Computed values

WC predicts that VAu3 (space group P4/mmm, no. 123) (remark: not the ground state; doubtful) has a calculated band gap of 0.00 eV. HSE06 gives Li2HgBr4 (space group I-42m, no. 121) (at 0.5 GPa) a calculated band gap of 3.42 eV. N12-SX gives BaZnO2 (space group Cmcm, no. 63) ((010) plane strained biaxially by +1%) a calculated band gap of 3.90 eV. DD-PBE0 predicts that LiFeF6 (space group P312, no. 149) has a calculated band gap of 5.15 eV. M11-L gives YMoN3 (space group Ama2) a calculated band gap of 1.51 eV. HISS predicts that Ge7C (space group Amm2) has a calculated band gap of 0.00 eV. DD-RSH-CAM predicts that Pb2O3 (space group P21/c) (+3% uniaxial strain along [100]) has a calculated band gap of 2.34 eV. rev-vdW-DF2 predicts that Zr3S4Se2 (space group C2/m, no. 12) (in the unit cell of Sn3S4Se2) has a calculated band gap of 0.48 eV. LDA predicts that HgZnSeS (space group Cc, no. 9) (-1.2% uniaxial deformation along [010]) (remark: doubtful: the gap is so narrow that the bands may be crossed or inverted) has a calculated band gap of 0.13 eV. MS1 gives Si2CSn (space group Fmm2, no. 42) ((001) plane strained biaxially by +2.4%) (remark: doubtful: so small a gap may close between the k-points) a calculated band gap of 0.04 eV. r2SCAN+D3(BJ) gives In6TeS5 (space group Cm, no. 8) a calculated band gap of 1.12 eV. B1WC predicts that LiAlSe2 (space group P-3m1, no. 164) has a calculated band gap of 2.70 eV. In experiments on LiAlSe2 (Pna21), the band gap is 3.6 eV (powder, optical band gap). evGW@r2SCAN gives Li4BaAs2 (space group R-3m, no. 166) a calculated band gap of 1.49 eV. PBEsol gives Ag4Cd (space group Immm, no. 71) (in the unit cell of Ag4Zn) a calculated band gap of 0.00 eV. EV93 gives ScTaO4 (space group Pnc2, no. 30) a calculated band gap of 3.95 eV. r²SCAN gives GeTe (space group I4/m, no. 87) a calculated band gap of 0.35 eV. Measurements on GeTe (amorphous) find an optical gap of 0.52 eV (298 K, photon energy where absorption coefficient is 100 cm-1). r²SCAN predicts that ZnCdHg3STe4 (space group Cm) (remark: doubtful: the gap is so narrow that the bands may be crossed or inverted) has a calculated band gap of 0.04 eV. DD-RSH-CAM predicts that WTe2 (space group R3m, no. 160) ((0001) plane strained biaxially by +3%) has a calculated band gap of 0.79 eV. Measurements on WTe2 (1T') find a band gap of 0.06 eV (monolayer, film, epitaxial, approximate, spin-orbit gap, STS and ARPES). N12-SX gives B2 CoGa (space group Pm-3m) (+1% biaxial strain in the (111) plane) a calculated band gap of 0.00 eV. HISS predicts that Mg3Cd2ZnSe6 (space group P3m1) (on the lattice of Mg3Cd2ZnS6) has a calculated band gap of 2.86 eV. rVV10 predicts that LiH3S2 (space group C2/m, no. 12) has a calculated band gap of 3.62 eV. PBEsol predicts that InPS2Se2 (space group C2, no. 5) has a calculated band gap of 1.62 eV. HSE06 predicts that NbAl (space group P63/mmc) has a calculated band gap of 0.00 eV. HSE06 predicts that CsKNaSb (space group P-3m1) (-1.5% uniaxial strain along [11-20]) has a calculated band gap of 0.95 eV. HSE06 gives Hf3P4 (space group R-3m, no. 166) (in the unit cell of Th3P4) a calculated band gap of 0.00 eV. LDA gives Te4As3PI4 (space group P3m1, no. 156) a calculated band gap of 0.86 eV. HISS predicts that B3N2As (space group P3m1, no. 156) (at 2 GPa) has a calculated band gap of 0.00 eV. SOGGA11 predicts that CaAgGaSe2S (space group P1, no. 1) has a calculated band gap of 1.62 eV. LDA predicts that ordered Sc0.5Al0.5N (space group P4/nmm, no. 129) has a calculated band gap of 0.16 eV. SG4 gives Zn2Hg4Se5Te (space group P3m1) a calculated band gap of 0.00 eV. mBJ predicts that BaAg2TiF8 (space group P2/m) (at 4 GPa) has a calculated band gap of 1.74 eV. HSE06 gives GeSe2 (space group P3121) a calculated band gap of 2.11 eV. Experiment gives GeSe2 (amorphous) an optical gap of 2.18 eV (298 K, Tauc gap).